DFT results

Compound & Symmetry & System & Method & Remark & Result & observed \\
\hline
ordered BaHg3Zr0.5Ti3.5O12 & R3, No. 146 & - & r²SCANh & - & static relative permittivity 59.2 & - \\
OsW2N & P63/mmc, No. 194 & - & r2SCAN meta-GGA & - & rigidity modulus 228 GPa; elastic modulus (E) 573 GPa & - \\
Ca5(PO4)3F & P63/m & - & r2SCAN meta-GGA & - & net magnetic moment μ 0.00 μ_B/atom & - \\
La2SrC6 & P21, No. 4 & - & r2SCAN meta-GGA & - & bulk modulus B 90 GPa & - \\
CdCs2GeTe4 & C2, No. 5 & - & HSE06 hybrid DFT & - & theoretical smallest direct gap 1.77 eV; theoretical band gap in the presence of spin-orbit coupling 1.36 eV & - \\
Mg2YSbO6(010) surface & C2/m, No. 12 & - & r2SCAN meta-GGA & - & E_surf 0.89 J m⁻² & - \\
LiCaPdAgSb2 & R3m & - & r²SCAN+rVV10 & - & variation of reflectance R with polarisation at 633 nm 19 points; redness minus yellowness (a* − b*) 60 & - \\
Ir3ScB & P4/mbm, No. 127 & - & r2SCAN meta-GGA & - & atomic volume 13.7 Å³/atom & Ir3ScB (Pm-3m): volume 12.79 Å³/atom (diffraction) \\
Ga6CdAs4Se4 & P-42m, No. 111 & - & HSE06 hybrid DFT & - & theoretical bandgap 1.54 eV & - \\
MnNi3O6 & P-1, No. 2 & - & r²SCANh & - & net magnetic moment μ 0.10 μ_B/atom & - \\
BeZnSe2 & I-42d, No. 122 & - & r²SCAN+rVV10 & - & bulk modulus B 74 GPa & - \\
AlInAgOF5 & Imma, No. 74 & - & r²SCAN+rVV10 & - & rigidity modulus 39 GPa; elastic modulus (E) 96 GPa & - \\
Co2C & Pnnm & - & r2SCAN meta-GGA & - & bulk modulus B 246 GPa & - \\
Sc8Sb2TeSeI8 & P2/m, No. 10 & - & r²SCAN, from the optical spectrum & - & Drude plasma frequency 2.14 eV & - \\
CdGa2GeN4 & Pmn21 & - & HSE06 hybrid DFT & - & theoretical bandgap 2.67 eV & - \\
2H-copper aluminum oxide & - & temperature: 300 & Boltzmann equation in the hybrid HSE06 & - & average lattice thermal conductivity at 300 K from the Boltzmann transport equation (HSE06) 61.39 W/(m·K); smallest principal value of the HSE06 BTE lattice thermal conductivity tensor at 300 K 51.57 W/(m·K); anisotropy factor κ_lat(max)/κ_lat(min) at T = 300 K from the BTE with the HSE06 hybrid functional 1.57; mean frequency-normalised phonon linewidth at 300 K from HSE06 Boltzmann transport 0.84 %; relative coherence contribution to the lattice thermal conductivity at 300 K (BTE, HSE06) 0.38 % & CuAlO2 (delafossite, R-3m): thermal conductivity 3.5 W/(m K) (298 K) \\
KFeO2 & R-3m & temperature: 300 & Boltzmann equation in PET-OMat, on a structure that the potential relaxed and DFT didn't & - & ratio of coherences' conductivity κC to total lattice thermal conductivity at 300 K (Boltzmann equation, machine-learned force field) 3.79 %; relative contribution of four-phonon processes to the scattering of heat-carrying modes at 300 K, from the Boltzmann transport equation with a machine-learned potential 6.4 %; mean free path above which phonons carry half of the heat at 300 K (Boltzmann transport, machine-learned potential) 15.4 nm; κph(300 K) along a from Boltzmann transport with a machine-learned force field 7.38 W/(m·K); MLIP-based phonon thermal conductivity in the b direction at 300 K from Boltzmann transport theory 7.38 W/(m·K); c-axis lattice thermal conductivity at 300 K from the Boltzmann transport equation with a machine-learned potential 6.00 W/(m·K) & - \\
NbTiB4 & Immm, No. 71 & - & r2SCAN meta-GGA & - & intrinsic resistivity at 300 K 6.0 micro-ohm cm & - \\
GeBO3 & P21/c, No. 14 & - & HSE06 hybrid DFT & - & theoretical bandgap 6.03 eV & - \\
NbAl5 & P-62c & - & linear response in PBEsol & - & electron-phonon mass enhancement parameter λ 0.72 & - \\
Ni4CuO5 & P-1, No. 2 & - & r²SCAN+U & - & mass per unit volume 6.82 g cm⁻³ & - \\
germanium diselenide & I-42d, No. 122 & - & the Wannier-Mott model (on r²SCAN's masses and permittivity) & by the Wannier-Mott model & theoretical Eb of the optical-gap exciton 0.07 eV & - \\
Cr2FeTe4 & C2/m, No. 12 & - & r2SCAN meta-GGA & - & atomic volume 24.4 Å³/atom & - \\
Mg3B3C3Bi & R3, No. 146 & - & HSE06 hybrid DFT & - & theoretical bandgap 0.00 eV & - \\
Tl6TeO12 & R-3, No. 148 & temperature: 300 & Boltzmann equation in PET-MAD, on a structure that the potential relaxed and DFT didn't & without scattering by electrons & MLIP-BTE ⟨κ_lat⟩ at 300 K 2.80 W/(m·K); phonon thermal conductivity in the direction of highest conductivity at 300 K from Boltzmann transport calculations with an ML potential 2.84 W/(m·K); phonon thermal conductivity κph in the direction where it is lowest, from the Boltzmann equation with an ML potential at 300 K 2.72 W/(m·K); κL anisotropy (max/min) at 300 K from the phonon BTE with an ML potential 1.05; MLIP-BTE average κ_lat at 300 K with no isotope scattering 2.80 W/(m·K); κph(300 K) along a from Boltzmann transport with a machine-learned force field 2.84 W/(m·K) & - \\
gallium selenide & Pnnm, No. 58 & - & HSE06+D3 & - & ΔHf -0.58 eV atom⁻¹ & GaSe (phase not stated): formation enthalpy -161.2 kJ/mol, or -0.8354 eV/atom \\
tin(IV) sulfate & P-3, No. 147 & - & r²SCAN+rVV10 & - & atomic volume 12.6 Å³/atom & - \\
TaVO4 & Cmmm & - & r²SCAN+U & - & rigidity modulus 100 GPa; elastic modulus (E) 260 GPa & - \\
V2Se & P4/nmm, No. 129 & - & r²SCAN+rVV10 & the magnetic order is undecided & net magnetic moment μ 0.00 μ_B/atom & - \\
TlRu4Sb9Te3 & R3, No. 146 & - & r2SCAN meta-GGA & - & net magnetic moment μ 0.00 μ_B/atom & - \\
Mo2NbC2 & Cmcm, No. 63 & - & DFT (PBEsol) & - & net magnetic moment μ 0.00 μ_B/atom & - \\
IrTa & P4/mmm, No. 123 & - & DFT (PBEsol) & - & rigidity modulus 123 GPa; elastic modulus (E) 325 GPa & - \\